Simulation summary

At the PBEsol level, I1 P1 Sr2 [R-3m, rhombohedral] shows a volume of 33.4 Å^3/atom.
According to TPSS, SnSi3 [P-4m2] (-1.6% uniaxial strain along [100]) has an E_strained − E_unstrained of 2.420 meV per atom and a σ (uniaxial, tension positive) of -2.061 GPa.
At the r2SCAN level, rock-salt CaS ((111) in-plane biaxial strain of -0.8%) shows an E_strained − E_unstrained of 1.221 meV per atom and a mean biaxial stress (tension positive) of -0.978 GPa.
At the PBE level, zinc-blende AlP [F-43m, cubic] shows a theoretical direct band gap of 3.268 eV. Experimentally, AlP (F-43m) has a smallest direct gap of 3.62 eV (zincblende, 300 K, excitonic gap, photoluminescence).
At the GFN1-xTB (tight binding) level, fcc Ir (applied [001]–[110] shear of +3.6%) shows an E_strained − E_unstrained of 8.660 meV per atom and a shear stress of 4.638 GPa.
At the PBEsol level, Cd1 Pb1 Se2 [R-3m, rhombohedral] (remark: doubtful) shows an average high-frequency dielectric constant of 16.58, a direction-averaged lattice contribution to the thermal conductivity at 300 K of 1.266 W/(m·K), an in-plane (⊥ c) lattice thermal conductivity at 300 K of 1.211 W/(m·K), a κL,c(300 K) of 1.375 W/(m·K), a direction-averaged lattice contribution to the thermal conductivity at 300 K with every element isotopically pure of 1.269 W/(m·K) and a long-wavelength index of refraction (isotropic average) of 4.072.
According to PBEsol, ordered GaAs0.75P0.25 [P-43m, cubic] has a longitudinal acoustic velocity (polycrystalline average) of 5.150 km/s, a polycrystalline transverse sound velocity of 3.004 km/s and a Debye temperature from elastic constants of 354.1 K.
At the r2SCAN level, C15 ScAl2 [Fd-3m, cubic] shows a mean density of states in a window of roughly ±0.2 eV centred on EF of 0.556 states/eV per atom.
According to PET-OMat-S (machine-learned potential), Al4 N3 P1 [R3m, rhombohedral] has a c44 of 69.14 GPa, a Poisson's ratio (Voigt–Reuss–Hill average) of 0.264, a Vickers hardness predicted by an empirical model of 11.89 GPa, a longitudinal acoustic velocity (polycrystalline average) of 9.080 km/s, a polycrystalline transverse sound velocity of 5.143 km/s and a Debye temperature from elastic constants of 731.4 K.
According to LDA, WC-type NbN has a volume of 10.5 Å^3/atom. As measured, NbN (P-6m2) has a volume of 10.44 Å³/atom (diffraction).
At the GW (G0W0@PBEsol) level, rutile GeO2 [P42/mnm] (+1.5% biaxial strain in the (001) plane, other dimensions held) shows a theoretical bandgap energy of 3.25 eV. Experimentally, unstrained GeO2 (rutile, P42/mnm) has a band gap of 4.68 eV.
At the LDA level, zinc-blende ZnSe [F-43m, cubic] shows a theoretical direct band gap of 1.090 eV. As measured, ZnSe (F-43m) has a band gap of 2.7 eV (zincblende, 298 K).
According to r2SCAN, C2 Mo1 Ti1 [P-3m1, trigonal] has a phonon-limited basal-plane resistivity at 300 K of 62.72 μΩ cm, an e-ph resistivity at 300 K (I ∥ c) of 89.02 μΩ cm, an EPC constant λ of 0.913 and an electronic mean free path ℓ at 300 K of 2.572 nm.
According to r2SCAN+D3(BJ)-ATM, C1 Hf2 P1 [R3m, rhombohedral] (remark: doubtful: it includes the strain energy of another functional's geometry) has an E_form of -0.62 eV/atom.
According to SCAN, calcite LuBO3 has a theoretical bandgap energy of 5.58 eV.
At the r2SCAN level, Al1 C2 Nb1 [P-6m2, hexagonal] shows an E_form of 0.03 eV/atom.
At the WC level, fluorite-type SrCl2 [Fm-3m, cubic] (at 0.5 GPa) shows a theoretical bandgap energy of 5.36 eV. When SrCl2 (Fm-3m) at ambient pressure is measured, the band gap is 7.5 eV.
At the LDA level, Be1 Cd1 S1 Se1 [P3m1, trigonal] shows a conduction-band effective mass of 0.18 m_e.
At the PET-OMat-S (machine-learned potential) level, Ba1 S3 [P-42_1m, tetragonal] ((110) in-plane biaxial strain of -1%) shows an E_strained − E_unstrained of 1.388 meV per atom and a mean biaxial stress (tension positive) of -0.867 GPa.
At the PBE+rVV10L level, rock-salt SnSb [Fm-3m, cubic] shows a c44 of 14.74 GPa, a polarization-averaged intraband plasma energy of 8.774 eV, a direction-averaged resistivity scaling figure of merit (ρ0λ) of 9.052 10⁻¹⁶ Ω m², a Poisson's ratio (Voigt–Reuss–Hill average) of 0.295, a longitudinal acoustic velocity (polycrystalline average) of 3.637 km/s and a polycrystalline transverse sound velocity of 1.962 km/s.
At the r2SCAN+rVV10 level, MgO [Fm-3m] (+4.5% shear strain between [001] and [110]) shows an E_strained − E_unstrained of 9.232 meV per atom and a shear stress of 7.161 GPa.
According to PBEsol, Pt1 Sn1 Ti1 [F-43m, cubic] (constrained to the TiPtGe lattice) has a nearest-neighbor distance averaged over all atoms of 2.563 angstrom and an avg. NN distance at the Sn site (4 neighbors) of 2.563 angstrom.
At the GFN1-xTB (tight binding) level, beta-SiC ((110) in-plane biaxial strain of +2%) shows a volume of 11.6 Å^3/atom. Experiment gives unstrained SiC (F-43m) a volume of 10.35 Å³/atom (diffraction).
According to PBEsol, wurtzite AgBr has a compression modulus of 37 GPa. Experimentally, AgBr (phase not stated) has a bulk modulus of 41.95 GPa (195 K).